First-principles data

GGA-PBE run on Ti4N4SO in Cm, no. 8 finished: length of lattice vector a = 5.966 Å, cell parameter along the b axis = 10.66 Å, c = 5.392 Å, mass density = 2.862 g/cc, nearest-neighbor distance averaged over all atoms = 1.921 Å, conventional-cell β = 91.07 °
GGA-PBEsol run on Sn2ZrAg2Sr in R3m, no. 160, ε_biax = -0.8% in the (0001) plane finished: length of lattice vector a = 4.595 Å, c = 24.30 Å, mass density = 7.086 g/cc, nearest-neighbor distance averaged over all atoms = 2.796 Å, d_min(Sr–first shell) = 2.977 Å, distance from strontium to the furthest atom in its first coordination sphere = 3.505 Å
GGA-PBE run on CoLi6Cl8 in Fm-3m, no. 225 finished: length of lattice vector a = 10.28 Å, mass density = 2.347 g/cc, nearest-neighbor distance averaged over all atoms = 2.512 Å [lab value: a = 10.258 Å (diffraction)]
GGA-PBE run on SnHfSi2O8 in I-4m2, no. 119, ε_biax = +1% in the (110) plane finished: length of lattice vector a = 6.621 Å, c = 6.127 Å, mass density = 5.953 g/cc, nearest-neighbor distance averaged over all atoms = 1.735 Å, d_min(Sn–first shell) = 2.134 Å, distance from tin to the furthest atom in its first coordination sphere = 2.308 Å
GGA-PBE run on cubic BTO in Pm-3m, no. 221 finished: length of lattice vector a = 4.033 Å, mass density = 5.902 g/cc, nearest-neighbor distance averaged over all atoms = 2.184 Å, d_min(O–first shell) = 2.017 Å, distance from oxygen to the furthest atom in its first coordination sphere = 2.017 Å [lab value: a = 3.98 Å (E2_1 (perovskite type)), density 6.02 g/cm³ (cubic)]
GGA-PBEsol run on Ga in Cmce, -0.5% biaxial strain in the (100) plane (remark: doubtful: the k-mesh, or the interpolation on it, may be too coarse) finished: length of lattice vector a = 4.571 Å, mass density = 5.991 g/cc, nearest-neighbor distance averaged over all atoms = 2.486 Å, d_min(Ga–first shell) = 2.486 Å, distance from gallium to the furthest atom in its first coordination sphere = 2.797 Å, ε⊥ (normal to the (100) plane) = 0.508 % [lab value: Ga (Cmce): a = 4.511, b = 7.645, c = 4.517 Å (diffraction, on the paper's own axes); unstrained Ga (orthorhombic, Cmce): density 5.9 g/cm³ (293 K)]
GGA-PBEsol run on K2WO4 (dipotassium tungstate) in C2/m, no. 12 finished: length of lattice vector a = 12.34 Å, cell parameter along the b axis = 6.108 Å, c = 7.530 Å, mass density = 4.242 g/cc, nearest-neighbor distance averaged over all atoms = 2.040 Å, conventional-cell β = 115.9 ° [lab value: a = 12.39, b = 6.105, c = 7.56 Å (crystal structure determination, on the paper's own axes), density 4.208 g/cm³ (monoclinic)]
r²SCAN run on Hf3Nb3C4 in P3m1 finished: length of lattice vector a = 3.216 Å, c = 15.79 Å, mass density = 10.12 g/cc, nearest-neighbor distance averaged over all atoms = 2.207 Å
GGA-PBEsol run on KCuNbN2 in P-4m2 finished: length of lattice vector a = 3.669 Å, c = 6.224 Å, mass density = 4.432 g/cc, nearest-neighbor distance averaged over all atoms = 2.215 Å, d_min(K–first shell) = 2.851 Å, distance from potassium to the furthest atom in its first coordination sphere = 3.112 Å
GGA-PBE run on AlCuAgPt in Pmmm, no. 47, uniaxial [001] strain of +3.6% finished: length of lattice vector a = 3.544 Å, cell parameter along the b axis = 3.910 Å, c = 4.329 Å, mass density = 10.89 g/cc, nearest-neighbor distance averaged over all atoms = 2.638 Å, d_min(Cu–first shell) = 2.638 Å
GGA-PBEsol run on WTa3ZrC5 in Cm, no. 8, ε_biax = +0.75% in the (010) plane finished: length of lattice vector a = 10.55 Å, cell parameter along the b axis = 3.136 Å, c = 7.795 Å, mass density = 13.00 g/cc, nearest-neighbor distance averaged over all atoms = 2.204 Å, d_min(C–first shell) = 2.179 Å
GGA-PBE run on monoclinic RDP in P2_1/c, no. 14 finished: length of lattice vector a = 7.818 Å, cell parameter along the b axis = 6.405 Å, c = 9.564 Å, mass density = 2.670 g/cc, nearest-neighbor distance averaged over all atoms = 1.465 Å, conventional-cell β = 108.6 ° [lab value: RbH2PO4 (tetragonal, I-42d): density 2.8 g/cm³ (single crystal, 298 K)]
GGA-PBE run on CuAu-I ordered InGaAs2 in P-4m2, -0.75% biaxial strain in the (001) plane finished: length of lattice vector a = 4.187 Å, c = 6.029 Å, mass density = 5.252 g/cc, nearest-neighbor distance averaged over all atoms = 2.550 Å, d_min(In–first shell) = 2.645 Å, distance from indium to the furthest atom in its first coordination sphere = 2.645 Å
r²SCAN run on Al3Ga2InSb6 in Pm, no. 6 finished: length of lattice vector a = 7.618 Å, cell parameter along the b axis = 4.405 Å, c = 10.78 Å, mass density = 4.891 g/cc, nearest-neighbor distance averaged over all atoms = 2.674 Å, conventional-cell β = 90.02 °
r²SCAN run on Al3Y2Sc3N8 in Cm, no. 8, ε_biax = -1.6% in the (010) plane finished: length of lattice vector a = 9.776 Å, cell parameter along the b axis = 4.584 Å, c = 9.204 Å, mass density = 4.672 g/cc, nearest-neighbor distance averaged over all atoms = 2.046 Å, d_min(N–first shell) = 1.904 Å
GGA-PBEsol run on Ni3In5Al in P3m1 (remark: doubtful: the k-mesh, or the interpolation on it, may be too coarse) finished: length of lattice vector a = 4.245 Å, c = 10.63 Å
PBE+U run on NaSrNiO3 in Cmce finished: length of lattice vector a = 5.580 Å, cell parameter along the b axis = 10.91 Å, c = 11.84 Å
GGA-PBE run on HfZrO4 (HZO) in P-4m2, no. 115, ε_biax = +1.6% in the (001) plane finished: length of lattice vector a = 3.663 Å, c = 5.223 Å, mass density = 7.906 g/cc, nearest-neighbor distance averaged over all atoms = 2.087 Å, d_min(Hf–first shell) = 2.082 Å, distance from hafnium to the furthest atom in its first coordination sphere = 2.082 Å
GGA-PBEsol run on CoNiIn2 in P4/mmm finished: length of lattice vector a = 3.109 Å, c = 6.113 Å, mass density = 9.759 g/cc, nearest-neighbor distance averaged over all atoms = 2.675 Å, d_min(In–first shell) = 2.672 Å, distance from indium to the furthest atom in its first coordination sphere = 2.683 Å
GGA-PBEsol run on ZnCd2MgO4 in Cm, no. 8 finished: length of lattice vector a = 12.64 Å, cell parameter along the b axis = 3.388 Å, c = 5.837 Å, mass density = 5.664 g/cc, nearest-neighbor distance averaged over all atoms = 2.018 Å, conventional-cell β = 117.4 °
GGA-PBE run on Al3GaIn2N6 in Cm, no. 8, ε_biax = -1.5% in the (001) plane finished: length of lattice vector a = 11.93 Å, cell parameter along the b axis = 3.224 Å, c = 7.879 Å, mass density = 5.251 g/cc, nearest-neighbor distance averaged over all atoms = 1.945 Å, d_min(In–first shell) = 2.097 Å
r²SCAN run on Ta2CN in P3m1 finished: length of lattice vector a = 3.251 Å, c = 5.886 Å, mass density = 11.95 g/cc, nearest-neighbor distance averaged over all atoms = 2.036 Å, d_min(C–first shell) = 2.039 Å, distance from carbon to the furthest atom in its first coordination sphere = 2.074 Å
GGA-PBEsol run on Zr4Hf3C2N5 in I4mm, no. 107 finished: length of lattice vector a = 3.223 Å, c = 31.99 Å, mass density = 9.937 g/cc, nearest-neighbor distance averaged over all atoms = 2.259 Å, d_min(C–first shell) = 2.214 Å, distance from carbon to the furthest atom in its first coordination sphere = 2.347 Å
GGA-PBEsol run on alpha-GeTe in R3m finished: length of lattice vector a = 4.163 Å, c = 10.47 Å, mass density = 6.351 g/cc, nearest-neighbor distance averaged over all atoms = 2.833 Å, d_min(Ge–first shell) = 2.833 Å, distance from germanium to the furthest atom in its first coordination sphere = 3.120 Å [lab value: a = 4.17, c = 10.71 Å (rhombohedral), density 6.14 g/cm³]